Calculated properties

In2ScS4 (R-3m) was studied in PET-OMAD-S (machine-learned potential) (remark: doubtful: it includes the strain energy of another functional's geometry), where its formation energy equals -1.0 eV per atom.
Within rev-vdW-DF2, VW3S3Se5 (P3m1) is found to have a density of states within about 0.4 eV of the Fermi level of 0.249 states/eV per atom, a spin polarisation near the Fermi level of -16.14 % and a largest spin moment on one atom of 0.640 μB.
CH3N3O2Se (P-1) (pressurized to 6 GPa) was studied in LDA, where its volume equals 9 Å³ per atom.
CdKRbO2 (I4mm) (-3% (001) biaxial strain) was studied in revTPSS, where its volume equals 23 Å³ per atom.
Within SevenNet-0 (machine-learned potential), CrTi5N6 (C2/m) (remark: not the ground state) is found to have a bulk modulus of 255 GPa.
Within r2SCAN, PbTi5 (Cmmm) (ε_biax = +1% in the (001) plane, all other strains zero) is found to have a mean distance to the nearest neighbour of 2.864 Å, a shortest distance from Ti to its first shell of neighbours of 2.851 Å and a longest distance from Ti to its first shell of neighbours of 3.132 Å.
Within SevenNet-l3i5 (machine-learned potential), WV2C2 (Cmc21) is found to have a shear modulus (Hill average) of 78.18 GPa, a Young's modulus (Hill average) of 212.9 GPa, a Poisson's ratio (Hill average) of 0.362, a longitudinal speed of sound in a polycrystal of 6.045 km/s, a transverse speed of sound in a polycrystal of 2.814 km/s and an elastic Debye temperature of 431.9 K.
C6H2F2N2O (P212121) was studied in HSE06+D3(BJ), where its calculated band gap equals 3.2 eV.
Mn2B3 (Cmcm) (ISPIN = 1) was studied in r2SCAN, where its density of states within about 0.2 eV of the Fermi level equals 1.007 states/eV per atom.
Within HISS, Y2LaO4 (Cmcm) (+1.5% (001) biaxial strain) (remark: doubtful: the average over energy may be far from the value at the Fermi level itself, and can even change the other way) is found to have a density of states within about 0.4 eV of the Fermi level of 0.140 states/eV per atom.
Within SevenNet-0 (machine-learned potential), CoGe2 (cobalt digermanide) (C2/m) (+3% (001) biaxial strain) is found to have an energy relative to the unstrained cell of 7.467 meV/atom and a mean in-plane stress, positive in tension of 2.709 GPa.
Within HSE06, La2Ir3NiP4 (P-4m2) is found to have a calculated band gap of 0.0 eV.
Within PET-OMAD-S (machine-learned potential), CsCuBr2I (I4/mmm) (on the lattice of CsAgBr2I) is found to have an elastic constant C11 of 25.37 GPa, an elastic constant C12 of 1.83 GPa, an elastic constant C13 of 1.37 GPa, an elastic constant C33 of 29.06 GPa and an elastic constant C44 of 4.74 GPa.
Within GW (G0W0@PBEsol), KScIn2Br6 (R3) (at 1.5 GPa) is found to have a calculated band gap of 4.4 eV.
Within PBEsol, CdTe2O5 (C2/c) is found to have a mean distance from the Cd site to its 6 nearest neighbours of 2.292 Å.
Within r2SCAN, Mg2HgSe2Te (Cm) is found to have an electron effective mass of 0.17 electron masses.
Within HSE06, SnCdCs2TeSe3 (Cm) is found to have a lattice constant a of 7.306 Å, a lattice constant b of 12.90 Å, a lattice constant c of 7.171 Å, a density of 4.917 g/cm³ and a mean distance to the nearest neighbour of 2.876 Å.
P2Te3 (P-3m1) (at the lattice parameters of As2Te3) was studied in rev-vdW-DF2 (remark: doubtful: it relaxed to a cell whose proportions differ from the given one's by over 8%), where its shear modulus (Hill average) equals 11.96 GPa, its Young's modulus (Hill average) equals 27.96 GPa and its Poisson's ratio (Hill average) equals 0.169.
Within PBEsol, Al4GaN2P3 (R3m) is found to have a formation energy of -0.5 eV per atom.
L10 NiPt (P4/mmm) (+1.2% biaxial strain in the (100) plane) was studied in r2SCAN, where its magnetic moment equals 0.6 μB per atom. Experiment gives unstrained Ni0.5Pt0.5 (alloy, Fm-3m) a saturation moment per atom of 0.22 μB (average moment per atom).
Within r2SCAN, Cs2MgGe (Cmcm) is found to have a volume of 43 Å³ per atom.
Ge2H4O2SSe (Pc) was studied in HSE06+D3, where its electron effective mass equals 0.71 electron masses.
Within HSE06, TiZrSrBaO6 (F-43m) (+1.5% strain applied along the [001] axis) is found to have a calculated smallest direct gap of 3.822 eV.
Within r2SCAN, WCo4Rh4 (Cm) is found to have a magnetic moment of 1.0 μB per atom.
Within r2SCAN, 4H-Ag (P63/mmc) (remark: doubtful: the k-mesh, or the interpolation on it, may be too coarse) is found to have a lattice constant c of 9.572 Å, a mean distance to the nearest neighbour of 2.891 Å, a shortest distance from Ag to its first shell of neighbours of 2.891 Å and a longest distance from Ag to its first shell of neighbours of 2.918 Å. When Ag (P63/mmc) is measured, c = 10.11 Å (4H).
TaScBa2O6 (P4/mmm) (-1.5% strain along the [001] axis, no transverse cell relaxation) was studied in PBEsol, where its lowest optical phonon at the zone centre (negative if imaginary) equals -59.29 cm⁻¹.
Within PBEsol, TiZrSr2O6 (C2/m) (remark: doubtful) is found to have a hole mass (harmonic mean over directions) of 2.086 m_e.
Within PBEsol, AlTi3Mn2S8 (R-3m) is found to have a magnetic moment of 0.6 μB per atom.
SnGa5La3O14 (P321) was studied in HSE06+BSE, where its refractive index at 589 nm with excitons equals 1.984.
Within PBEsol, Co12LaB6 (R-3m) is found to have an elastic constant C13 of 137.8 GPa, an elastic constant C33 of 414.4 GPa, an elastic constant C44 of 138.4 GPa, a largest spin moment on one atom of 0.816 μB, a Poisson's ratio (Hill average) of 0.259 and a longitudinal speed of sound in a polycrystal of 7.118 km/s. Experimentally, it has an ordered moment of 0.84 μB (for Co, 2 K, 18h site, conical structure, neutron diffraction).
Within HSE06, ZrSi2GeO8 (Cm) is found to have a calculated smallest direct gap of 6.087 eV.
Within HSE06, PbS3 (P21/m) is found to have a calculated smallest direct gap of 0.688 eV.